DFT results

| formula | symmetry | system | theory | remark | result | experiment |
|---|---|---|---|---|---|---|
| CsHgTlCl6 | P312 | - | HSE06 hybrid DFT | - | calculated bandgap 3.39 eV | - |
| Y8Te3 | R-3m | at 8 gigapascals | PET-MAD-S 1.6 (machine-learned potential) | - | V/N 27.9 A^3/atom | - |
| SrCu4Sn2 | I4/mcm | - | MS1 | - | average DOS within approximately ±0.4 eV of the Fermi level 0.282 states/eV per atom | - |
| Ti2MoWAg6Al6 | Fmmm | uniaxial [010] strain of +2.4%, laterally clamped | r2SCAN meta-GGA | - | calculated bandgap 0.00 eV | - |
| BaMnOsO6 | P312 | magnetic ordering: UUD | HSE06 hybrid DFT | - | magnetic moment per atom 0.11 Bohr magnetons per atom | - |
| V6GeSi | Pm-3 | at 6 gigapascals | GGA-PBEsol | - | R(589 nm) 56.43 %; n(193 nm) 1.733 | - |
| Nb2TiGeC4 | P3m1 | on the lattice of Nb2TiSiC4 | HSEsol+SOC | - | average DOS within approximately ±0.2 eV of the Fermi level 0.251 states/eV per atom | - |
| BaCuGa2 | Cmcm | - | HSE06 hybrid DFT | - | lowest zone-center optical phonon frequency (negative if imaginary) 51.23 1/cm | - |
| AgAlSiS4 | I-4 | - | PET-OMAD-S (machine-learned potential) | - | lowest zone-center optical phonon frequency (negative if imaginary) 63.90 1/cm | - |
| Mg2TaN3 | Cmce | - | GGA-PBEsol | - | direction-averaged hole mass m_h (harmonic mean) 0.982 m_e | - |
| TmAgSe2 | P-421m | - | GGA-PBEsol | - | magnetic moment per atom 0.47 Bohr magnetons per atom | - |
| SrCuO2 | Cmmm | - | HSE06 hybrid DFT | doubtful | calculated bandgap 0.92 eV | SrCuO2 (Cmcm): optical gap = 1.42 eV (roughly, for light polarised along the Cu–O chains, at 300 K, by optical absorption and photoreflectance, on a single crystal) |